Computed values

revPBE0 predicts that ordered Cd0.25Hg0.75S in Amm2, no. 38 has a calculated bandgap energy of 1.50 eV.
Experimentally, unstrained CaSiO3 (P-1) has a volume of 13.23 Å³/atom (diffraction). GGA-PBEsol gives davemaoite (calcium metasilicate) in Pm-3m, no. 221 (-3% strain applied along the [001] axis) a mean atomic volume of 9.0 Å3/atom.